Task: estimate the GFN1-xTB (tight binding) result for B2PN (P-4m2).
Answer: m$_{h}$* (harmonic average over directions) 0.403 m_0

Task: estimate the PBE result for Heusler TiFe2Sn (Fm-3m).
Answer: atomic volume 14 Å³ per atom
Experiment gives TiFe2Sn (Fm-3m) a volume of 14.01 Å³/atom (diffraction).

Task: estimate the PBE result for Ba$_{3}$TaTi$_{2}$O$_{9}$ (P4/mmm) (uniaxial [110] strain of -3%).
Answer: computed band gap E$_{g}$ 0.0 eV

Task: estimate the r²SCAN result for a sheet of SnSTe (remark: doubtful).
Answer: workfunction 5.6 eV

Q: What does LDA give for GeSi7C7Sn (P3m1) (+1% uniaxial strain along [0001])?
A: The atomic volume is 12 Å³ per atom.

Q: What does PBEsol give for Li$_{2}$BaTa$_{2}$O$_{7}$ (I4/mmm) (uniaxial [110] strain of -1.5%) (remark: doubtful)?
A: The m$_{h}$* (harmonic average over directions) is 1.371 m_0.

Task: estimate the SevenNet-l3i5 (machine-learned potential) result for PtCuAl$_{5}$ (Cm).
Answer: atomic volume 15 Å³ per atom

Q: What does SevenNet-l3i5 (machine-learned potential) give for LaAgO$_{2}$ (R-3m)?
A: The atomic volume is 20 Å³ per atom.

Q: What does PBE give for a 2D sheet of Mg$_{2}$SnBr$_{6}$ (biaxial in-plane strain ε = -1.5%)?
A: The ionization potential (IP) is 6.3 eV.

Q: What does rev-vdW-DF2 give for Sn4S3Se (Imm2) (-2% uniaxial strain along [100])?
A: The a is 4.050 Å, the unit-cell parameter b is 8.377 Å, the lattice constant c is 11.60 Å, the ρ is 5.487 g cm⁻³, the average nearest-neighbor distance is 2.643 Å and the minimum distance from S to its nearest neighbors is 2.609 Å.

Task: estimate the PBE result for Nb2CN (Pmm2).
Answer: a 2.868 Å, unit-cell parameter b 3.014 Å, lattice constant c 5.203 Å, ρ 7.819 g cm⁻³, average nearest-neighbor distance 2.244 Å and minimum distance from N to its nearest neighbors 2.252 Å

Task: estimate the PBEsol result for InSi2NbO8 (I-4m2).
Answer: atomic volume 11 Å³ per atom